First-principles data

1. V2FeGe (Ama2): r2SCAN largest atomic magnetic moment 2.11 μ_B, magnetisation μ0M 0.00 T, unsigned degree of spin polarisation at EF 0.00 %, magnetic energy difference ΔE = E_other − EFM (lowest-energy other order) -36 meV per magnetic atom
2. Zn2Sn2AsP3 (C2): r2SCAN total magnetic moment per atom 0.00 Bohr magnetons per atom
3. DyRhSb (Pnma), (201) surface: r2SCAN surface formation energy 1.19 J m⁻²
4. ZnTaO3 (P-1), (100) surface: r2SCAN surface formation energy 0.74 J m⁻²
5. wolframite-type ScTaO4 (0 1 0): r2SCAN semi-local DFT electron affinity (EA) 2.77 eV, E_vac − E_VBM (semilocal DFT) 7.43 eV
6. WC-type MoN (P-6m2), (10-10) surface: RPBE H adsorption energy (RPBE) -0.507 eV
7. ZrTi2Ge (1 1 0) (P4_2/n), slab: large: RPBE H adsorption energy (RPBE) -0.80 eV, N adsorption energy (RPBE) -1.75 eV, RPBE adsorption energy difference E_ads(H) − E_ads(N) 0.945 eV
8. Zn3BeS4 (R3m), interstitial Ni: the study of a defect (r2SCAN, against HSE06's band edges) defect formation energy for a midgap Fermi level, minimized over the allowed atomic chemical potentials 1.94 eV, formation energy of the interstitial with the Fermi level at midgap, referenced to the pure element 1.94 eV
9. Hf3Co (Cmcm): PBEsol bulk modulus 120 GPa
10. NiPdTe (2 1 0) (Pnma): r2SCAN ΔE_ads of undissociated H2O at the r²SCAN level -0.32 eV
11. Y2Ti3O9 (Pnma): r2SCAN single-particle level of the hole polaron measured from the VBM 1.63 eV, energy gain upon hole self-trapping 0.673 eV
12. CuPd(CN)4 (Cmcm): r2SCAN+rVV10 ΔHf 0.41 eV atom⁻¹
13. ZrAu3 (Pmmn): r2SCAN+rVV10 calculated band-gap energy 0.00 eV
14. Mn2FeSbO6 (P21/c), interstitial O: r2SCAN+U binding energy of a single interstitial O atom -1.07 eV, relaxation volume of one O interstitial 10.1 Å³, O-induced change in net cell magnetic moment (one atom added) 0.00 μ_B
15. Ba7BiTi20O36 (P1): r2SCAN+U bulk modulus 140 GPa
16. MnFeGa2 (Pmmm): r2SCAN ΔHf -0.17 eV atom⁻¹
17. ZrNbGe (Pnma), (110) surface: r2SCAN work function Φ 3.81 eV
18. beta-PbTeO3: G0W0 with spin-orbit coupling calculated band-gap energy 4.04 eV
19. ordered Mg0.5Cd0.5Te0.25Se0.75 (C2), point defect As_Se: the study of a defect (r2SCAN+rVV10, against HSE06's band edges, with one trapped carrier's self-interaction removed) defect formation energy for a midgap Fermi level, minimized over the allowed atomic chemical potentials 1.14 eV, ΔHf of the defect at EF = E_VBM + Eg/2 on its energetically preferred site, in its most favorable growth limit 1.14 eV
20. Al5Se8 (2 1 0) (F-43m): r2SCAN+rVV10 (remark: perhaps lowered by a distortion) surface formation energy 0.36 J m⁻²
21. La4RhTe3 (P2/c): r2SCAN+rVV10 bulk modulus 52 GPa
22. Fe3Ni (P4/mmm): r2SCAN largest atomic magnetic moment 3.02 μ_B, magnetisation μ0M 2.34 T, unsigned degree of spin polarisation at EF 64 %, magnetic energy difference ΔE = E_other − EFM (lowest-energy other order) 53 meV per magnetic atom
23. Co3Ru4 (R-3m): r2SCAN ΔHf 0.19 eV atom⁻¹
24. LiAuS (Fddd): r2SCAN+rVV10 total magnetic moment per atom 0.00 Bohr magnetons per atom
25. cubic Yb2O3: r2SCAN G 69 GPa, tensile modulus 180 GPa; vs measured: shear modulus 72.89 GPa (Mn2O3 type, polycrystal, 298 K, resonance), Young's modulus 199 GPa (polycrystal, compiled measured moduli)
26. α-Ga2O3 (R-3c): an optimally tuned hybrid (PBE-based, with a spin-orbit correction) calculated Eg,dir − Eg,fund (OT hybrid functional) 0.24 eV
27. Mg30CoMnO32 (P4/mmm): r2SCAN+U (remark: the magnetic order is undecided) largest atomic magnetic moment 4.17 μ_B, magnetisation μ0M 0.04 T, magnetic energy difference ΔE = E_other − EFM (lowest-energy other order) -32 meV per magnetic atom
28. α-LiNbWO6: HSE06 calculated direct band gap 4.01 eV, D_calc 6.21 g/cc, decomposition energy (negative if stable) 23 meV atom⁻¹
29. C2ONSF (Pca2_1): r2SCAN+rVV10 total magnetic moment per atom 0.00 Bohr magnetons per atom
30. Heusler Co2MnGa (Fm-3m), (110) surface: r2SCAN surface formation energy 2.07 J m⁻²
31. DyPdCu4 (F-43m): r2SCAN (remark: 4f moments left out) total magnetic moment per atom 0.00 Bohr magnetons per atom
32. Cu15Zn4In (P4/mmm): r2SCAN volume per atom 12.3 Å3/atom